Computed values

| crystal | space group | case | lab value | method | result |
|---|---|---|---|---|---|
| Mg2Hg2SSe3 | P3m1, #156 | - | - | MACE-MPA-0 (machine-learned potential) | lowest zone-centre optic mode frequency (negative when imaginary) 23.43 1/cm |
| MoRu4Co | R3, #146 | +0.8% biaxial strain in the (0001) plane | - | DFT-r2SCAN | lowest zone-centre optic mode frequency (negative when imaginary) 144.3 1/cm |
| FeRu3Ga12 | Amm2, #38 | +1.2% biaxial strain in the (001) plane | - | DFT-HSE06 | lowest zone-centre optic mode frequency (negative when imaginary) 68.66 1/cm |
| PtAuAl2 | Fm-3m, #225 | - | - | PET-OMAD-S (machine-learned potential) | lowest zone-centre optic mode frequency (negative when imaginary) 65.95 1/cm |
| HfMoSn2S8 | C2/m, #12 | at 2 GPa | - | DFT-r2SCAN | lowest zone-centre optic mode frequency (negative when imaginary) -57.76 1/cm |
| AlB2-type scandium diboride | P6/mmm, #191 | - | - | SevenNet-0 (machine-learned potential) | lowest zone-centre optic mode frequency (negative when imaginary) 307.3 1/cm |
| calcia | - | +3% uniaxial strain along [110], other dimensions held | - | PET-OMat-S+D3(BJ) (machine-learned potential) | lowest zone-centre optic mode frequency (negative when imaginary) 241.9 1/cm |
| ScSeF | C2/m, #12 | +2.25% biaxial strain in the (001) plane, other dimensions held | - | HSE06+D3 | lowest zone-centre optic mode frequency (negative when imaginary) 84.21 1/cm |
| LiMoOsAl | F-43m | -1.2% biaxial strain in the (001) plane | - | PET-OMat-S (machine-learned potential) | lowest zone-centre optic mode frequency (negative when imaginary) 183.8 1/cm |
| Mg2Pd2Al | Immm, #71 | +1% uniaxial strain along [001] | - | DFT-HSE06 | lowest zone-centre optic mode frequency (negative when imaginary) 76.84 1/cm |
| Hf3V2In | Cmmm, #65 | - | - | MACE-MPA-0 (machine-learned potential) | lowest zone-centre optic mode frequency (negative when imaginary) 51.41 1/cm |
| cadmium carbodiimide | I-4m2, #119 | - | - | DFT (LDA) | lowest zone-centre optic mode frequency (negative when imaginary) 123.2 1/cm; average electronic part of the relative permittivity 3.587; orientationally averaged refractive index in the long-wavelength limit 1.894; extraordinary minus ordinary refractive index 0.591 |
| HfNbC | Fmmm, #69 | - | - | PET-OMat-S (machine-learned potential) | lowest zone-centre optic mode frequency (negative when imaginary) 75.46 1/cm |
| YSi2TaSe8 | I-4m2, #119 | - | - | r²SCAN+D3(BJ) | lowest zone-centre optic mode frequency (negative when imaginary) -51.02 1/cm |
| Li4BaSb2 | R-3m, #166 | - | - | DFT-HSE06 | lowest zone-centre optic mode frequency (negative when imaginary) 61.71 1/cm |
| tetragonal scheelite bismuth orthovanadate | I41/a, #88 | - | BiVO4 (phase not stated): refractive index 2.45 (at 670 nm, mean index) | r²SCAN+D3(BJ) | lowest zone-centre optic mode frequency (negative when imaginary) 63.67 1/cm; average electronic part of the relative permittivity 6.500; orientationally averaged refractive index in the long-wavelength limit 2.550; extraordinary minus ordinary refractive index -0.202 |
| TiNb2Mn3 | P4/mmm | - | - | DFT-r2SCAN | lowest zone-centre optic mode frequency (negative when imaginary) 102.3 1/cm |
| MgAgAs-type LuNiSb | - | at 8 GPa | LuNiSb (F-43m) at ambient pressure: thermal conductivity 5.9 W/(m K) (polycrystal, 300 K, less the electrons' part, laser flash) | DFT-r2SCAN | lowest zone-centre optic mode frequency (negative when imaginary) 178.1 1/cm; lattice thermal conductivity (κxx + κyy + κzz)/3 at 300 K 17.56 W/mK; average κL at 300 K (isotopically pure) 17.89 W/mK |
| Hg4SSe2Te | P-4m2, #115 | on the lattice of Cd4SSe2Te | - | PET-OMat-S (machine-learned potential) | lowest zone-centre optic mode frequency (negative when imaginary) 14.39 1/cm |
| InGa3As2Sb2 | Amm2, #38 | at 8 GPa | - | DFT-PBEsol | lowest zone-centre optic mode frequency (negative when imaginary) 11.66 1/cm |
| SrNa2SiS3Se | Cm, #8 | - | - | DFT-PBEsol | lowest zone-centre optic mode frequency (negative when imaginary) 60.78 1/cm; average electronic part of the relative permittivity 4.885; orientationally averaged refractive index in the long-wavelength limit 2.210 |
| Cu2ZnBr4 | P-42m, #111 | at 3 GPa | - | DFT-PBEsol | lowest zone-centre optic mode frequency (negative when imaginary) 35.07 1/cm |
| InAl3Sb4 | Pmm2, #25 | -1.6% uniaxial strain along [100] | - | DFT-PBEsol | lowest zone-centre optic mode frequency (negative when imaginary) 42.05 1/cm |
| TaNb3C2As2 | P3m1, #156 | - | - | DFT-PBEsol | lowest zone-centre optic mode frequency (negative when imaginary) 102.6 1/cm |